First-principles data

* Ti$_{2}$CSi MAX phase: r2SCAN computed band gap 0.00 eV
* β-GaS, under 2 GPa: TASK computed smallest direct gap 3.063 eV [measured: GaS (P63/mmc) at ambient pressure: smallest direct gap = 2.92 eV (modulated reflectance at room temperature)]
* TaPt$_{2}$Se$_{3}$Te$_{3}$ in Cm, under 2 GPa: r2SCAN+D3(BJ)-ATM+SOC density of states within about 0.2 eV of the Fermi level 0.489 states/eV per atom
* SrCd$_{5}$Bi$_{4}$ in P$\bar{3}$m1, [11$\bar{2}$0] axis strained uniaxially by -1%: SOGGA density of states within about 0.2 eV of the Fermi level 0.270 states/eV per atom
* Sr$_{2}$Zn$_{2}$GeSn in P$\bar{6}$m2: PBEsol lowest optical phonon at the zone centre (negative if imaginary) 53.36 cm⁻¹
* SrBa$_{3}$Au$_{4}$ in P3m1: PET-OMAD-S (machine-learned potential) volume 37.7 Å³ per atom
* SrFeAlSe$_{4}$ in P4/nbm, under 3 GPa: rSCAN volume 25.0 Å³ per atom
* TlHF$_{2}$ in P6$_{3}$/mmc: PBEsol mean electron mass 0.59 electron masses